| Compound | Symmetry | System | Functional | Remark | Result | experiment |
|---|---|---|---|---|---|---|
| BaBi2Te4 | R-3m | - | LDA | - | harmonic mean of the directional hole effective masses 0.161 m₀; polycrystalline shear modulus in the Voigt-Reuss-Hill approximation 22.58 GPa; Hill Young's modulus EH 57.50 GPa; elastic stiffness coefficient c11 72.89 GPa; elastic stiffness coefficient c12 20.43 GPa | - |
| NbTa2W2 | I4mm | - | r²SCAN | - | ρ(300 K) 10.4 μΩ·cm | - |
| ordered Sc0.5In0.25Al0.25N | P4mm | - | ωB97X | - | computed VBM–CBM gap 6.18 eV | - |
| β-Ga2O3 | - | -3% (001) biaxial strain | r²SCAN | - | lattice constant a 11.91 Å; lattice parameter b 2.957 Å; unit cell dimension c 5.949 Å; crystallographic density Dx 6.114 g cm⁻³; average nearest-neighbor distance 1.853 Å; d_min(Ga–first shell) 1.827 Å | Ga2O3 (monoclinic beta, C2/m): a = 12.21, b = 3.04, c = 5.8 Å (on the paper's own axes); unstrained Ga2O3 (β, C2/m): density 5.88 g/cm³ (X-ray density) |
| ZrSi2O6 | C2/m | - | GGA-PBEsol | - | Debye characteristic temperature from elastic data 804.9 K | - |
| RbGaBr3 | C2/m | - | HSE | - | computed VBM–CBM gap 4.10 eV | - |
| Ag5Li | Pmmm | lattice fixed to that of Ag5Cu | GGA-PBEsol | - | lowest ω_opt(Γ) (< 0 if imaginary) 46.61 1/cm | - |
| spinel CdIn2O4 | Fd-3m | +0.5% axial strain in the [001] direction | HSE | without LO-TO splitting | highest phonon wavenumber at q = 0 (without LO–TO splitting) 610 1/cm | - |
| AgORb5STe | P4mm | - | GW (G0W0 from HSE06) | - | computed smallest valence-to-conduction band gap at the same k-point 3.341 eV | - |
| Mn3CoB2 | Fmm2 | - | GGA-PBEsol | - | Hill-averaged Poisson ratio 0.299; longitudinal wave velocity of the polycrystalline aggregate 7.968 km/s; isotropic aggregate VS 4.265 km/s; Debye characteristic temperature from elastic data 694.5 K | - |
| Al2As3Ga4P3 | P-4m2 | - | GGA-PBEsol | - | conduction-band effective mass 0.30 m₀ | - |
| Bi2O7Sr2 | Imma | -1% (010) biaxial strain | LDA | - | computed smallest valence-to-conduction band gap at the same k-point 0.751 eV | - |
| HfLiNi | I4mm | - | r2SCAN+rVV10 | - | V/N 14.9 Å³/atom | - |
| CdRhRuSn | F-43m | - | PET-OMat-S (machine-learned potential) | without LO-TO splitting | highest phonon wavenumber at q = 0 (without LO–TO splitting) 184 1/cm | - |
| 2H-CuO2Y | - | +0.8% axial strain in the [0001] direction | r²SCAN | - | lattice constant a 3.523 Å; unit cell dimension c 11.42 Å; crystallographic density Dx 4.990 g cm⁻³; average nearest-neighbor distance 1.933 Å; d_min(Cu–first shell) 1.816 Å; longest Cu–neighbour distance in the first coordination sphere 1.816 Å | unstrained CuO2Y (P63/mmc): a = 3.522, c = 11.42 Å (powder) |
| CLuSSc | R3m | - | HSE | - | V/N 16.4 Å³/atom | - |